DFT results

Sc5IrIn4 (#123) / MACE-MPA-0 (machine-learned potential) / volume: 21.5 Å³/atom
ordered Sn0.5Si0.5S0.5Se1.5 (#11) / HSE06+D3 / volume: 23.5 Å³/atom
Ca3Ga2O6 (#139), +1% uniaxial strain along [100] / DFT-PBEsol / volume: 12.2 Å³/atom
RhAl (P213) / BEEF-vdW / volume: 14.2 Å³/atom
β-lithium orthotantalate, at 5 GPa / DFT (r2SCAN) / volume: 8.9 Å³/atom; vs measured: Li3TaO4 (C2/c) at ambient pressure: volume = 9.43 Å³/atom (293 K, diffraction)
Hf2ZrSe4Te2 (#164), +1.5% biaxial strain in the (0001) plane / r²SCAN+D3(BJ) / volume: 27.7 Å³/atom
Ti4AlN3 (#194), +1.2% biaxial strain in the (0001) plane / GFN1-xTB (tight binding) / volume: 10.4 Å³/atom; vs measured: unstrained Ti4AlN3 (P63/mmc): volume = 11.33 Å³/atom (diffraction)
LaCuN3 (R-3m) / DFT (r2SCAN) / volume: 11.7 Å³/atom
CsGdS2 (#194) / SOGGA / volume: 28.2 Å³/atom; vs measured: volume = 29.35 Å³/atom (293 K, diffraction)
CdRhF6 (#148) / DFT-PBEsol / volume: 13.9 Å³/atom
Ti5In4Ge (P4/mmm) / DFT-PBEsol / volume: 17.8 Å³/atom
Ag5Pd3Al (#44), -2.4% biaxial strain in the (010) plane / DFT-PBEsol / volume: 15.4 Å³/atom